Benchmark for CsVI3 (P63/mmc)

Volume
- calculated, DFT-r2SCAN: 40.08 Å³/atom
- calculated, PET-OMat-S+D3(BJ) (machine-learned potential): 38.12 Å³/atom
- calculated, r²SCAN+rVV10: 38.06 Å³/atom
- calculated, PBE+U: 42.3 Å³/atom
- calculated, DFT-PBEsol: 37.65 Å³/atom
- calculated, r²SCAN+U+rVV10: 38.53 Å³/atom
- calculated, r²SCAN+U: 40.56 Å³/atom
- calculated, HSE06+D3: 36.67 Å³/atom
- calculated, DFT-PBE: 40.85 Å³/atom
- measured: 38.72 Å³/atom (diffraction)

Lattice constant a
- calculated, DFT-r2SCAN: 8.216 Å
- measured: 8.124 Å (diffraction)
- measured: 8.1 Å (CsNiCl3 type)

Néel temperature
- calculated, r²SCAN+U+rVV10: 27 K
- measured: 34.8 K (by neutron scattering)
- measured: 32 K (CsNiCl3 type, interchain ordering)

Lattice constant c
- calculated, DFT-r2SCAN: 6.943 Å
- measured: 6.774 Å (BaNiO3 type, 293 K, neutron powder diffraction)